First-principles data

FeSeO [P2$_{1}$/c, #14], under 20 GPa pressure by r2SCAN meta-GGA -> volume 10.9 A^3/atom
C10H10Br6IN2P [C2/m] by r2SCAN+D4 -> volume 16.2 A^3/atom
Nb$_{15}$Mo [Cmmm, #65] by MACE-MPA-0 (machine-learned potential) -> volume 18.0 A^3/atom
CuPt4Ni3 [I4/mmm] by MACE-MPA-0 (machine-learned potential) -> volume 13.5 A^3/atom
Rb$_{2}$SeI$_{6}$ [Fm-3m, #225] by HSE06 hybrid DFT -> volume 42.9 A^3/atom
CsBe$_{4}$As$_{3}$ [P4/mmm, #123] by PET-MAD-S 1.6 (machine-learned potential) -> volume 18.7 A^3/atom
NaAlSi [P4/nmm, #129] by r2SCAN meta-GGA -> volume 20.7 A^3/atom; vs experiment: volume = 21.03 Å³/atom (diffraction)
CuP$_{2}$MoSe$_{6}$ [C2, #5] by rev-vdW-DF2 -> volume 22.6 A^3/atom
Ba$_{3}$CaSn$_{2}$O$_{8}$ [P-3m1, #164] by r2SCAN meta-GGA -> volume 17.8 A^3/atom
α-TiPd by DFT (PBEsol) -> volume 15.1 A^3/atom; vs experiment: TiPd (Pm-3m): volume = 16.08 Å³/atom (diffraction)
Mn$_{2}$CoPd$_{9}$ [P4/mmm, #123] by SevenNet-0 (machine-learned potential) -> volume 15.0 A^3/atom
CaSc$_{2}$In$_{4}$ [I4/mmm, #139] by DFT (PBEsol) -> volume 24.0 A^3/atom
Rb$_{2}$Sn$_{2}$SbBi [P3m1, #156] by DFT (PBEsol) -> volume 38.9 A^3/atom
Mn$_{4}$HgO$_{5}$ [I4/m, #87] by SevenNet-0 (machine-learned potential) -> volume 12.3 A^3/atom
Sc$_{6}$Sn$_{2}$S [P-3m1, #164] by SevenNet-0 (machine-learned potential) -> volume 22.1 A^3/atom
NbSe$_{2}$ (niobium diselenide) [Fmm2, #42] by HSE06+D3(BJ) -> volume 20.4 A^3/atom; vs experiment: NbSe2 (P-6m2): volume = 22.24 Å³/atom (diffraction)
LiGa$_{3}$ [Pm-3m, #221] by MACE-MPA-0 (machine-learned potential) -> volume 17.0 A^3/atom
Hf$_{3}$Zr$_{3}$PtPd [R3, #146] by r2SCAN meta-GGA -> volume 20.0 A^3/atom
Ti$_{3}$WAl$_{2}$ [P4/mmm, #123] by revTPSS -> volume 15.8 A^3/atom
MoWTl$_{2}$O$_{8}$ [Cmmm, #65] by DFT (PBEsol) -> volume 13.2 A^3/atom
Cu$_{4}$Ag$_{2}$Al$_{9}$ [C2/m, #12], under uniaxial strain of +1.5% in the [010] direction by EAM (force field) -> volume 15.6 A^3/atom
Ti$_{3}$Sn [Pm-3m, #221], ε$_{biax}$ = +0.8% in the (001) plane by r2SCAN meta-GGA -> volume 18.0 A^3/atom
Ni5Ga3 [Cmmm] by DFT (PBEsol) -> volume 11.4 A^3/atom; vs experiment: volume = 11.92 Å³/atom (diffraction)
SrMgZn$_{2}$Ga$_{2}$ [P-3m1, #164] by PET-OMat-S (machine-learned potential) -> volume 21.4 A^3/atom
Zr$_{3}$Co$_{2}$Cu [Cmmm, #65] by r2SCAN meta-GGA -> volume 16.3 A^3/atom
MoW$_{3}$Te$_{8}$ [Imm2, #44] by r2SCAN+rVV10 -> volume 25.8 A^3/atom
Cr$_{2}$FeGaN [P4/mmm, #123] by r2SCAN meta-GGA -> volume 11.9 A^3/atom
CrMoB$_{8}$ [Pmn2$_{1}$, #31], under 8 GPa pressure by DFT (PBEsol) -> volume 7.6 A^3/atom
BaNiPb$_{2}$ [Cmcm, #63], under uniaxial strain of -1% in the [100] direction by PET-MAD-S 1.6 (machine-learned potential) -> volume 28.2 A^3/atom
Cd$_{4}$PbTe$_{5}$ [R-3m, #166], under 3 GPa pressure by MACE-MPA-0 (machine-learned potential) -> volume 28.4 A^3/atom
C$_{2}$H$_{5}$Cl [P2$_{1}$/c, #14], under 2 GPa pressure by r2SCAN+D3(BJ) -> volume 8.8 A^3/atom; vs experiment: C2H5Cl (P21/c) at ambient pressure: volume = 10.85 Å³/atom (100 K, diffraction)
BAl$_{3}$P$_{3}$As [P3m1, #156] by mBEEF -> volume 18.8 A^3/atom